trigonal TaGe2Sb in No. 156; DFT-LDA; density of states within about 0.4 eV of the Fermi level 0.531 states/eV per atom
orthorhombic Ni8As6BiSb in No. 42; DFT (PBE); density of states within about 0.4 eV of the Fermi level 0.608 states/eV per atom
pyrite iridium dioxide, (111)-plane biaxial strain: +2%; PBE+SOC (remark: doubtful); density of states within about 0.4 eV of the Fermi level 0.596 states/eV per atom
NbWMo2S8 in Pmm2, -1% uniaxial strain along [100]; GFN1-xTB (tight binding); density of states within about 0.4 eV of the Fermi level 0.290 states/eV per atom; energy relative to the unstrained cell 0.679 meV/atom; uniaxial stress, positive in tension -1.432 GPa
MnS2 in Pa-3, spins ferromagnetic; DFT-LDA; density of states within about 0.4 eV of the Fermi level 0.752 states/eV per atom; spin polarisation near the Fermi level -92.43 %; largest spin moment on one atom 1.048 μB [experiment: MnS2 (pyrite, Pa-3): ordered moment = 5 μB (for Mn)]
cubic CaMg in No. 221; DFT (PBEsol); density of states within about 0.4 eV of the Fermi level 0.839 states/eV per atom
MnHg3 in P4/mmm; vdW-DF2; density of states within about 0.4 eV of the Fermi level 0.518 states/eV per atom; largest spin moment on one atom 4.240 μB
TiMn2 in P63/mmc, -2.25% biaxial strain in the (0001) plane; r2SCAN meta-GGA; density of states within about 0.4 eV of the Fermi level 1.163 states/eV per atom; mean in-plane stress, positive in tension -8.449 GPa
CrMnPGe in Cm, -2% uniaxial strain along [100]; LAK (remark: doubtful); density of states within about 0.4 eV of the Fermi level 0.426 states/eV per atom; largest spin moment on one atom 2.642 μB
monoclinic TaMoPt4Si6 in No. 6; DFT (PBE); density of states within about 0.4 eV of the Fermi level 0.230 states/eV per atom
rhombohedral TaW6N7 in No. 148; vdW-DF-cx (remark: doubtful: the average over energy may be far from the value at the Fermi level itself, and can even change the other way); density of states within about 0.4 eV of the Fermi level 0.405 states/eV per atom
MnFe2Ni9 in P-3m1, +0.75% biaxial strain in the (0001) plane; WC; density of states within about 0.4 eV of the Fermi level 0.835 states/eV per atom; spin polarisation near the Fermi level -33.81 %; largest spin moment on one atom 3.119 μB
orthorhombic TiTaGeSi3 in No. 21, (010)-plane biaxial strain: -3%; r2SCAN meta-GGA; density of states within about 0.4 eV of the Fermi level 0.270 states/eV per atom; energy relative to the unstrained cell 43.12 meV/atom; mean in-plane stress, positive in tension -16.54 GPa
tetragonal La2CoIn8 in No. 123; DFT (PBEsol); density of states within about 0.4 eV of the Fermi level 0.470 states/eV per atom
monoclinic GeCTe4 in No. 5, P = 2 GPa; DFT (PBE); density of states within about 0.4 eV of the Fermi level 0.383 states/eV per atom
Hf5ZrCN5 in Cm, -0.8% uniaxial strain along [001]; DFT (PBEsol); density of states within about 0.4 eV of the Fermi level 0.278 states/eV per atom; energy relative to the unstrained cell 0.850 meV/atom; uniaxial stress, positive in tension -3.096 GPa
Sn2S2SeTe in P3m1, P3m1 order with 10% unlike pairs; DFT-LDA; density of states within about 0.4 eV of the Fermi level 0.274 states/eV per atom
orthorhombic Sn5Ge11 in No. 25, (010)-plane biaxial strain: -0.75%; DFT-LDA; density of states within about 0.4 eV of the Fermi level 0.058 states/eV per atom
monoclinic Hf5ZrN6 in No. 10; vdW-DF-cx; density of states within about 0.4 eV of the Fermi level 0.282 states/eV per atom
hexagonal HfAuGa in No. 187; AM05; density of states within about 0.4 eV of the Fermi level 0.481 states/eV per atom
monoclinic HfZr3Cu2 in No. 10, under +1.5% shear between [001] and [010]; DFT (PBE); density of states within about 0.4 eV of the Fermi level 0.688 states/eV per atom; energy relative to the unstrained cell 0.810 meV/atom; shear stress 0.920 GPa
tetragonal InCuO in No. 111; DFT (PBEsol); density of states within about 0.4 eV of the Fermi level 0.392 states/eV per atom
orthorhombic indium metal (In) in No. 64; DFT (PBEsol); density of states within about 0.4 eV of the Fermi level 0.296 states/eV per atom; Drude plasma energy (mean over directions) 5.049 eV; resistivity times mean free path, ρλ (mean over directions) 22.97 10⁻¹⁶ Ω m² [experiment: In (I4/mmm): plasma energy = 10.9 eV (unrestricted Drude plus two-Lorentz fit)]
orthorhombic ZrTi2MoSi8 in No. 21, [001] axis strained uniaxially by -3.6%; rev-vdW-DF2; density of states within about 0.4 eV of the Fermi level 0.363 states/eV per atom
orthorhombic MnFe2Pd4Pt5 in No. 25, at the lattice parameters of MnFe2Pd4Ni5; DFT (PBEsol); density of states within about 0.4 eV of the Fermi level 0.915 states/eV per atom; spin polarisation near the Fermi level -20.56 %; largest spin moment on one atom 3.512 μB
tetragonal BaPdO2 in No. 123; revTPSS (remark: doubtful); density of states within about 0.4 eV of the Fermi level 0.402 states/eV per atom
Ruddlesden-Popper Sr3Mo2O7, (001)-plane biaxial strain: -1%; DFT (PBE); density of states within about 0.4 eV of the Fermi level 0.378 states/eV per atom; mean in-plane stress, positive in tension -2.991 GPa
cubic Co3CdN in No. 221, ↑↓↑↓ spin stacking of (111) planes; DFT (PBEsol); density of states within about 0.4 eV of the Fermi level 1.246 states/eV per atom; largest spin moment on one atom 0.451 μB; energy relative to the ferromagnetic start 37.59 meV per Co atom
monoclinic Sn2Si4CGe5 in No. 8, P = 4 GPa; DFT (PBE); density of states within about 0.4 eV of the Fermi level 0.133 states/eV per atom
SnGeSi in Pmm2, -1.5% uniaxial strain along [001]; RPBE; density of states within about 0.4 eV of the Fermi level 0.089 states/eV per atom
wolframite-type iron(II) tungstate, ↑↓↑↓ spin stacking of (001) planes; DFT (PBEsol) (remark: doubtful); density of states within about 0.4 eV of the Fermi level 0.605 states/eV per atom
Ta2NS in Amm2, +1.2% uniaxial strain along [010]; DFT (PBE); density of states within about 0.4 eV of the Fermi level 0.435 states/eV per atom